Simulation summary

When K4Li2AlGaP4 in #23 is calculated with WC, the effective mass of electrons is 0.65 m0.

We ran HISS on a neutral vacancy on the vanadium sublattice in Ba2V2O5 in #123 (36-atom supercell) and found that its cell spin magnetic moment is 11 μ_B and its largest single-site spin moment (m_max) is 1.674 μ_B.

We ran HSE on In-site Nb (10-fold site) in tetragonal indium monotelluride (1-in-16 replacement) (remark: doubtful) and found that its calculated largest gap near E_F is 0.450 eV and its calculated highest occupied to lowest unoccupied eigenvalue gap is 0.450 eV. Experiment gives undoped InTe (I4/mcm) a band gap of 0.22 eV (polycrystal, optical absorption).

We ran HSE on ZnHgGe2P3As in #1 and found that its heat of formation is -0.1 eV atom⁻¹.

We ran rev-vdW-DF2 on the (100) facet of LaPdGe2Si in #107 (8.9 Å slab) and found that its D(E) averaged from about 0.2 eV below to about 0.2 eV above E_F is 0.358 states/eV per atom.

We ran r²SCAN on MnNi3 in I4/mmm (remark: doubtful) and found that its volume is 11 A^3/atom. In experiments on MnNi3 (Pm-3m), the volume is 11.60 Å³/atom (diffraction).

When the (001) surface of ZrCuGe in Pnma (3.7 Å film) is calculated with r²SCAN, the specific surface energy is 1.9 J/m^2.

We ran HISS on a (11-20)-cut slab of CaLa2Ir (~8 Å thick, indexed on the ordered crystal's axes, outermost Ca replaced by Y) and found that its magnetic moment is 0.2 μ_B/atom.

When CsPbI3 in Cmcm is calculated with PET-OMAD-S (machine-learned potential), the heat of formation is -1.2 eV atom⁻¹. Experimentally, CsPbI3 (Pnma) has a formation enthalpy of -538.9 kJ/mol (solution calorimetry in DMSO).

When a neutral Na-on-Cd antisite in Na2CdGeSe4 in I-4 (32-atom cell) is calculated with GGA-PBEsol, the average nearest-neighbor outward relaxation at the defect site is 0.080 Å and the displacement d_max of the most displaced host atom is 1.288 Å.

We ran rVV10 on As-site Si in InAsS3 in #62 (1-in-8 replacement) (remark: doubtful) and found that its substitutional energy is 0.2 eV.

When a (100)-cut slab of NiHfAs2 (~10 Å thick, indexed on the ordered crystal's axes, outermost As replaced by Bi) is calculated with HSE, the work function Φ is 4.0 eV.